Simulation summary

PET-MAD-S 1.6 (machine-learned potential) predicts that TiZr5N6 (space group C2/m) has an incompressibility of 213 GPa. PBE predicts that TaZnB4 (space group Pmmm, no. 47) has an incompressibility of 237 GPa. MACE-MPA-0+D3(BJ) (machine-learned potential) predicts that Lu2Si2O7 (space group P21/m, no. 11) has an incompressibility of 124 GPa. PBE gives B2 RuAl (space group Pm-3m) an incompressibility of 205 GPa. As measured, RuAl (Pm-3m) has a bulk modulus of 208 GPa (polycrystal, experimental column of Table 8). SevenNet-l3i5 (machine-learned potential) predicts that MgZnAl4O8 (space group Cm) has an incompressibility of 185 GPa. rigid-ion Morse (force field) gives Zr3GeO8 (space group Immm, no. 71) an incompressibility of 260 GPa. PET-OMat-S (machine-learned potential) predicts that TiMoGeSi3 (space group Amm2, no. 38) has an incompressibility of 157 GPa. MACE-MPA-0 (machine-learned potential) predicts that MnSnBi (space group Fmmm, no. 69) has an incompressibility of 52 GPa. Stillinger-Weber (force field) gives Cd5ZnS3Se3 (space group P3m1, no. 156) an incompressibility of 63 GPa. MACE-MPA-0 (machine-learned potential) predicts that α-cristobalite GeO2 (space group P41212, no. 92) has an incompressibility of 18 GPa. In experiments on GeO2 (amorphous), the bulk modulus is 23 GPa. PBEsol gives RuTi (space group Pm-3m) an incompressibility of 238 GPa. PBEsol predicts that Zn3SeTe2 (space group I-4m2, no. 119) has an incompressibility of 54 GPa. PET-MAD-S 1.6 (machine-learned potential) gives ordered GeS0.25Se0.25Te0.5 (space group Pm, no. 6) an incompressibility of 27 GPa. PW91 predicts that CsCl-type IrAl has an incompressibility of 232 GPa. SevenNet-0 (machine-learned potential) gives Ru2PtAgAl4 (space group R-3m) an incompressibility of 171 GPa. GFN1-xTB (tight binding) gives In3GaN4 (space group P3m1) an incompressibility of 81 GPa. vdW-DF-cx predicts that TlGaSb2 (space group P-4m2, no. 115) has an incompressibility of 39 GPa. PBEsol predicts that Au (space group Fm-3m) has an incompressibility of 168 GPa. When it is measured, the bulk modulus is 173.5 GPa (fcc, 298 K). PET-OMat-S (machine-learned potential) gives Zr3Ge3N8 (space group R3) an incompressibility of 116 GPa. PBEsol predicts that KTi2CP (space group P4mm) has an incompressibility of 51 GPa. SevenNet-0+D3(BJ) (machine-learned potential) predicts that HfSiN2O (space group Cc, no. 9) has an incompressibility of 130 GPa. MACE-MPA-0+D3(BJ) (machine-learned potential) predicts that ordered Ge2.5Si0.5N4 (space group R-3m, no. 166) has an incompressibility of 218 GPa. PET-MAD-S 1.6 (machine-learned potential) gives Nb2Mo3 (space group I4/mmm, no. 139) an incompressibility of 151 GPa. PBE predicts that Na2NiF6 (space group Fm-3m, no. 225) has an incompressibility of 28 GPa. PET-OMat-S (machine-learned potential) predicts that In2Al4NP5 (space group Cm, no. 8) has an incompressibility of 77 GPa. PBEsol gives ordered Mg0.5Hg0.5Al2O4 (space group F-43m, no. 216) an incompressibility of 186 GPa. MEAM (force field) predicts that Mn3Fe5 (space group Cmm2) has an incompressibility of 159 GPa. PET-MAD-S 1.6 (machine-learned potential) gives YSc2N3 (space group P-3m1, no. 164) an incompressibility of 171 GPa. PET-OMAD-S (machine-learned potential) gives SnSi3CGe3 (space group Cm, no. 8) an incompressibility of 82 GPa. PBE predicts that Mo (space group Im-3m) has an incompressibility of 259 GPa. When Mo (Im-3m) is measured, the bulk modulus is 273 GPa (bcc, powder, 300 K, synchrotron XRD in diamond anvil cell). PBEsol predicts that ordered Ga0.5Al0.5P0.5Sb0.5 (space group Pmm2, no. 25) has an incompressibility of 66 GPa. PBEsol predicts that IrNi3 (space group Pmm2, no. 25) has an incompressibility of 255 GPa.